Simulation summary

BaAg3Ge (I4mm) / DFT-PBEsol / mean density of states in a window of roughly ±0.2 eV centred on EF 0.406 states/eV per atom
WMoRu5Ir (Amm2) / SevenNet-0 (machine-learned potential) / mean atomic volume 14.4 Å^3/atom
scandium dioxide (#12), -1.5% uniaxial strain along [100] / BLYP / calculated band gap Eg 3.34 eV
Hf2Ru (#123) / DFT-r2SCAN / softest optical mode frequency at q = 0 (negative if unstable) 65.85 1/cm
BaPH (#160) / PET-MAD-S 1.6 (machine-learned potential) (remark: without LO-TO splitting) / highest phonon wavenumber at q = 0 (without LO–TO splitting) 2157 1/cm
Zr2V2C3Si (#44) / PET-MAD-S 1.6 (machine-learned potential) / mean atomic volume 12.5 Å^3/atom
NbTaV (#74), +3% shear strain between [100] and [001] / DFT (LDA) / mean density of states in a window of roughly ±0.2 eV centred on EF 1.300 states/eV per atom
rhombohedral Bi2Te3 (R-3m), +3% uniaxial strain along [11-20] / rev-vdW-DF2 / mean atomic volume 36.3 Å^3/atom; vs measured: unstrained Bi2Te3 (R-3m): volume = 33.95 Å³/atom (diffraction)
Ba2Y2O5 (#12), -1.5% uniaxial strain along [100] / DFT-HSE06 / calculated band gap Eg 4.32 eV
Y3ZnIn2 (#123) / DFT-PBEsol / mean density of states in a window of roughly ±0.4 eV centred on EF 0.623 states/eV per atom / highest zone-center phonon frequency of the computed cell 190.8 1/cm
Mo3Sb (Pm-3n) / r2SCAN+SOC / mean density of states in a window of roughly ±0.2 eV centred on EF 0.569 states/eV per atom
Li2SiSe3 (#9) / r2SCAN+D3(BJ) / mean atomic volume 22.4 Å^3/atom
Mg2SnZn2Te5 (#44) / MACE-MPA-0 (machine-learned potential) / E_f -0.53 eV/atom
AgInTe2 (I-42m) / DFT-PBEsol / average electron effective mass 0.17 m₀
spinel magnesium orthogermanate, +1.2% uniaxial strain along [001] / DFT-r2SCAN (remark: without LO-TO splitting) / highest phonon wavenumber at q = 0 (without LO–TO splitting) 764 1/cm; vs measured: unstrained Mg2GeO4 (Fd-3m): highest zone-centre phonon = 777 cm⁻¹ (powder, Raman)
V2PdSi2 (Immm) / MS1 / E_f -0.38 eV/atom
Hf2Mo3Cr (R-3m) / DFT-r2SCAN / calculated band gap Eg 0.00 eV
Cs2KAt3 (#164) / DFT (LDA) / mean atomic volume 51.2 Å^3/atom
Cd2Mg2S3Se (#25), at 3 GPa / r2SCAN+D4 / softest optical mode frequency at q = 0 (negative if unstable) 42.12 1/cm / direction-averaged optical dielectric constant 4.704 / mean long-wavelength refractive index 2.169
RuAg (P3m1), on the lattice of RuIr / DFT-HSE06 / calculated band gap Eg 0.00 eV
chromium diphosphide (#194) / DFT-PBEsol / mean atomic volume 14.0 Å^3/atom
TiCoAg (#107) / BLYP / calculated band gap Eg 0.00 eV
Al3NAs2 (#119), at 12 GPa / LAK / mean atomic volume 16.3 Å^3/atom
Al2Ga2SiO8 (C2/m) / DFT-HSE06 (remark: doubtful: it includes the strain energy of another functional's geometry) / energy relative to the composition-weighted average of Al4SiO8 and Ga4SiO8 in their C2/m forms -10.11 meV atom⁻¹
Hf4AgGaN2 (#187) / r2SCAN+SOC / mean atomic volume 15.7 Å^3/atom
Sc2InAl3N6 (#164) / DFT-PBEsol / compression modulus 227 GPa
ordered Cd0.6Hg0.4S (#160) / PET-OMAD-S+D3(BJ) (machine-learned potential) (remark: without LO-TO splitting) / highest phonon wavenumber at q = 0 (without LO–TO splitting) 304 1/cm
Mg3HfTi2Ir3Al3 (#44) / DFT-PBEsol / E_f -0.63 eV/atom
Rb2NaAgTiSe4 (#21) / DFT-r2SCAN / mean atomic volume 31.6 Å^3/atom
RbTlO2 (#160), on the lattice of KTlO2 / SOGGA / calculated band gap Eg 1.18 eV
Pt5AlGe (#123) / DFT-r2SCAN / calculated band gap Eg 0.00 eV
Au7Sn (#225), on the lattice of Pt7Sn / DFT-PBEsol / resistivity ρ at 300 K 9.4 μΩ cm